## Cs₂SiH₆ (space group P-3m1, #164), (11-20)-oriented surface, 11.5 Å film
DFT (PBEsol) results
IP: 3.7 eV

## Cd₂Hg₂STe₃ (space group R3m, #160), sulfur-site chlorine (Cl_S), 1 in 4
HSE06 hybrid DFT results
computed ε(lowest unoccupied) − ε(highest occupied): 0.000 eV

## SiS₂ (space group Pna2₁, #33), (010)-oriented surface, 11.6 Å film
DFT (PBEsol) results
E_surf: 0.7 J/m2

## barium magnesium bismuth fluoride BaMgBiF (space group P4/nmm, #129), (100)-oriented surface, 9.3 Å film
r²SCAN+D3(BJ)-ATM results
computed Eg (direct): 1.138 eV
expt.: bulk BaMgBiF (LaOAgS-type (1111) tetragonal, P4/nmm): band gap 0.9 eV (powder, diffuse reflectance)